Simulation summary

Task: estimate the r²SCAN result for TaSi₃C₄ (#156).
Answer: lattice parameter a 3.138 Å, c 21.14 Å, volumetric mass density 5.769 g/cc, average distance from each atom to its closest neighbor 1.926 Å, shortest Si nearest-neighbour distance 1.886 Å and maximum first-shell Si–neighbour separation r_max 1.917 Å

Task: estimate the GGA-PBE result for Ga₃As₂Sb (#8) (uniaxially strained by -1.6% along [001]).
Answer: lattice parameter a 21.70 Å, cell parameter along the b axis 4.214 Å, c 7.135 Å, volumetric mass density 5.170 g/cc, average distance from each atom to its closest neighbor 2.518 Å and shortest Ga nearest-neighbour distance 2.464 Å

Task: estimate the GGA-PBE result for ordered Ga₀.₅Al₀.₅N (#160) (at 0.5 GPa).
Answer: lattice parameter a 3.163 Å, c 15.50 Å, volumetric mass density 4.625 g/cc, average distance from each atom to its closest neighbor 1.918 Å and mean bond length between the N site and its 4 nearest neighbours 1.938 Å

Task: estimate the GGA-PBEsol result for MnCr2S4 (C2/m) (+2.4% uniaxial strain along [010]).
Answer: lattice parameter a 12.34 Å, cell parameter along the b axis 3.493 Å, c 5.903 Å, volumetric mass density 4.255 g/cc, average distance from each atom to its closest neighbor 2.354 Å and shortest Mn nearest-neighbour distance 2.412 Å

Task: estimate the GGA-PBE result for Tl₃AsSe₂S (#8) (uniaxially strained by +1.6% along [001]).
Answer: lattice parameter a 7.845 Å, cell parameter along the b axis 10.06 Å, c 6.473 Å, volumetric mass density 6.661 g/cc, average distance from each atom to its closest neighbor 2.640 Å and shortest Tl nearest-neighbour distance 3.002 Å

Q: What does GGA-PBEsol give for Ni₆TlAlN₂ (#123)?
A: The lattice parameter a is 3.782 Å, the c is 7.607 Å, the volumetric mass density is 9.332 g/cc, the average distance from each atom to its closest neighbor is 2.043 Å, the shortest Al nearest-neighbour distance is 2.566 Å and the maximum first-shell Al–neighbour separation r_max is 2.674 Å.

Q: What does GGA-PBEsol give for CaTiCl₅ (#15)?
A: The lattice parameter a is 10.94 Å, the cell parameter along the b axis is 7.793 Å, the c is 9.253 Å, the volumetric mass density is 2.447 g/cc, the average distance from each atom to its closest neighbor is 2.424 Å and the conventional unit-cell parameter β is 114.2 deg.

Task: estimate the GGA-PBE result for BiMn₂VO₇ (#8) (+2% equibiaxial strain in (001)).
Answer: lattice parameter a 7.500 Å, cell parameter along the b axis 7.266 Å, c 5.349 Å, volumetric mass density 5.633 g/cc, average distance from each atom to its closest neighbor 1.872 Å and shortest Mn nearest-neighbour distance 1.911 Å

Q: What does rev-vdW-DF2 give for Ga₂B₂N₃As (#25) (at 2 GPa)?
A: The lattice parameter a is 3.080 Å, the cell parameter along the b axis is 6.169 Å, the c is 5.449 Å, the volumetric mass density is 4.459 g/cc, the average distance from each atom to its closest neighbor is 1.624 Å and the mean bond length between the As site and its 2 nearest neighbours is 1.859 Å.

Q: What does r²SCAN give for Ga₂AsBi (#115) (at 1.5 GPa)?
A: The lattice parameter a is 5.242 Å, the c is 3.217 Å, the volumetric mass density is 7.953 g/cc, the average distance from each atom to its closest neighbor is 2.710 Å, the shortest Bi nearest-neighbour distance is 2.873 Å and the maximum first-shell Bi–neighbour separation r_max is 3.321 Å.

Task: estimate the GGA-PBE result for KTaO2S (P4/mmm) (at 5 GPa).
Answer: lattice parameter a 4.002 Å, c 4.874 Å, volumetric mass density 6.045 g/cc, average distance from each atom to its closest neighbor 2.254 Å, shortest Ta nearest-neighbour distance 2.001 Å and maximum first-shell Ta–neighbour separation r_max 2.001 Å

Task: estimate the GGA-PBEsol result for Ti₂HfCN₂ (#44) (uniaxially strained by -0.5% along [100]).
Answer: lattice parameter a 3.065 Å, cell parameter along the b axis 4.334 Å, c 9.268 Å, volumetric mass density 8.476 g/cc, average distance from each atom to its closest neighbor 2.132 Å and shortest Ti nearest-neighbour distance 2.107 Å

Q: What does r²SCAN give for ordered In₀.₅Ga₀.₅As (#8) (Cm atomic arrangement with 61% mixed pairs)?
A: The lattice parameter a is 21.59 Å, the cell parameter along the b axis is 4.159 Å, the c is 7.234 Å, the volumetric mass density is 5.433 g/cc, the average distance from each atom to its closest neighbor is 2.505 Å and the conventional unit-cell parameter β is 109.3 deg.

Q: What does r²SCAN give for ZrNb₅CN₅ (#156) (uniaxially strained by +3% along [112̄0])?
A: The lattice parameter a is 3.024 Å, the c is 16.58 Å, the volumetric mass density is 7.915 g/cc, the average distance from each atom to its closest neighbor is 2.193 Å, the shortest Nb nearest-neighbour distance is 2.151 Å and the maximum first-shell Nb–neighbour separation r_max is 2.308 Å.

Q: What does GGA-PBE give for BaPd₂PSb (#99) (-2% equibiaxial strain in (001))?
A: The lattice parameter a is 4.320 Å, the c is 6.292 Å, the volumetric mass density is 7.113 g/cc, the average distance from each atom to its closest neighbor is 2.694 Å, the shortest Sb nearest-neighbour distance is 2.742 Å and the maximum first-shell Sb–neighbour separation r_max is 2.783 Å.

Q: What does GGA-PBEsol give for an atomically thin sheet of AlSb?
A: The lattice parameter a is 3.333 Å, the average distance from each atom to its closest neighbor is 2.797 Å and the vertical distance between the top and bottom atoms is 6.192 Å.

Q: What does r²SCAN give for Si₃GeN₄SeO (#1) (+1.5% equibiaxial strain in (100))?
A: The lattice parameter a is 4.863 Å, the cell parameter along the b axis is 5.613 Å, the c is 5.637 Å, the volumetric mass density is 3.828 g/cc, the average distance from each atom to its closest neighbor is 1.775 Å and the shortest Se nearest-neighbour distance is 2.246 Å.

Q: What does GGA-PBE give for antiperovskite MgCo3C (Pm-3m)?
A: The lattice parameter a is 3.771 Å, the volumetric mass density is 6.598 g/cc and the average distance from each atom to its closest neighbor is 2.042 Å.
Experimentally, MgCo3C (Pm-3m) has a = 3.802 Å (powder X-ray diffraction).

Task: estimate the GGA-PBE result for ordered Sn₀.₄Ge₀.₃Si₀.₃ (#44) (uniaxially strained by -1.5% along [001]).
Answer: lattice parameter a 4.264 Å, cell parameter along the b axis 4.286 Å, c 29.87 Å, volumetric mass density 4.727 g/cc, average distance from each atom to its closest neighbor 2.563 Å and shortest Si nearest-neighbour distance 2.495 Å

Task: estimate the LDA result for Pt2NiCu9 (P4/mmm) (-3% biaxial strain in the (110) plane).
Answer: lattice parameter a 3.621 Å, c 10.36 Å, volumetric mass density 12.50 g/cc, average distance from each atom to its closest neighbor 2.450 Å, shortest Ni nearest-neighbour distance 2.423 Å and maximum first-shell Ni–neighbour separation r_max 2.643 Å

Task: estimate the GGA-PBEsol result for ordered Cd₀.₂Zn₀.₈O (#8).
Answer: lattice parameter a 10.93 Å, cell parameter along the b axis 3.277 Å, c 8.087 Å, volumetric mass density 5.982 g/cc, average distance from each atom to its closest neighbor 1.992 Å and conventional unit-cell parameter β 119.5 deg

Task: estimate the rev-vdW-DF2 result for AlB₂N₃ (#38) (at 1 GPa).
Answer: lattice parameter a 6.172 Å, cell parameter along the b axis 2.672 Å, c 14.38 Å, volumetric mass density 2.539 g/cc, average distance from each atom to its closest neighbor 1.494 Å and shortest Al nearest-neighbour distance 1.725 Å

Q: What does GGA-PBEsol give for ordered Mg₀.₂Zn₀.₈O (#82) (+2% equibiaxial strain in (001))?
A: The lattice parameter a is 7.352 Å, the c is 4.414 Å, the volumetric mass density is 5.092 g/cc, the average distance from each atom to its closest neighbor is 1.976 Å, the shortest Zn nearest-neighbour distance is 1.978 Å and the maximum first-shell Zn–neighbour separation r_max is 1.985 Å.

Task: estimate the GGA-PBE result for In₂NAs (#160) (-3% equibiaxial strain in (112̄0)).
Answer: lattice parameter a 3.869 Å, c 19.42 Å, volumetric mass density 6.129 g/cc, average distance from each atom to its closest neighbor 2.289 Å, shortest N nearest-neighbour distance 2.161 Å and maximum first-shell N–neighbour separation r_max 2.348 Å

Q: What does GGA-PBEsol give for Zr4CN3 (Pm-3m)?
A: The lattice parameter a is 4.581 Å, the volumetric mass density is 7.234 g/cc, the average distance from each atom to its closest neighbor is 2.291 Å, the shortest C nearest-neighbour distance is 2.291 Å and the maximum first-shell C–neighbour separation r_max is 2.291 Å.

Q: What does GGA-PBE give for In2ZrN2S2 (P-6m2) (at 8 GPa)?
A: The lattice parameter a is 3.505 Å, the c is 11.20 Å, the volumetric mass density is 5.758 g/cc, the average distance from each atom to its closest neighbor is 2.375 Å, the shortest Zr nearest-neighbour distance is 2.024 Å and the maximum first-shell Zr–neighbour separation r_max is 2.024 Å.

Task: estimate the GGA-PBE result for Ti₂NbCo₂Al₃ (#25) (uniaxially strained by -2.4% along [100]).
Answer: lattice parameter a 3.932 Å, cell parameter along the b axis 4.045 Å, c 7.324 Å, volumetric mass density 5.523 g/cc, average distance from each atom to its closest neighbor 2.586 Å and shortest Nb nearest-neighbour distance 2.585 Å

Task: estimate the rev-vdW-DF2 result for Ge2SSe (P21/m) (-0.75% uniaxial strain along [010]).
Answer: lattice parameter a 4.388 Å, cell parameter along the b axis 3.760 Å, c 10.75 Å, volumetric mass density 4.800 g/cc, average distance from each atom to its closest neighbor 2.494 Å and shortest Se nearest-neighbour distance 2.578 Å

Q: What does GGA-PBEsol give for α-Ti₃AlC₂?
A: The lattice parameter a is 3.051 Å, the c is 18.51 Å, the volumetric mass density is 4.332 g/cc, the average distance from each atom to its closest neighbor is 2.216 Å, the shortest C nearest-neighbour distance is 2.060 Å and the maximum first-shell C–neighbour separation r_max is 2.178 Å.
Experiment gives Ti3AlC2 (P63/mmc) a = 3.07, c = 18.58 Å (polycrystal) and a density of 4.2 g/cm³ (312 MAX phase).

Task: estimate the GGA-PBEsol result for hydrophilite (CaCl₂).
Answer: lattice parameter a 6.189 Å, cell parameter along the b axis 6.417 Å, c 4.127 Å, volumetric mass density 2.249 g/cc and average distance from each atom to its closest neighbor 2.719 Å
Experiment gives CaCl2 (Pnnm) a = 6.24, c = 4.2 Å (on the paper's own axes) and a density of 2.15 g/cm³ (hydrophilite).

Q: What does r²SCAN give for TiNbRu₄Al₂ (#166)?
A: The lattice parameter a is 4.316 Å, the c is 21.14 Å, the volumetric mass density is 8.749 g/cc, the average distance from each atom to its closest neighbor is 2.623 Å, the shortest Nb nearest-neighbour distance is 2.645 Å and the maximum first-shell Nb–neighbour separation r_max is 2.645 Å.

Q: What does GGA-PBE give for Fe₃GaO₆ (#146) (+1% equibiaxial strain in (0001))?
A: The lattice parameter a is 5.097 Å, the c is 13.70 Å, the volumetric mass density is 5.385 g/cc, the average distance from each atom to its closest neighbor is 1.947 Å, the shortest Fe nearest-neighbour distance is 1.935 Å and the maximum first-shell Fe–neighbour separation r_max is 2.173 Å.